{"formula": "hexagonal boron nitride", "case": "at 3 GPa", "xc": "GW (G₀W₀@PBE)", "computed direct gap Eg,dir [eV]": 4.851, "experimental value": "BN (hexagonal (layered), P63/mmc): smallest direct gap 6.42 eV (film, 300 K, photocurrent excitation spectroscopy)"}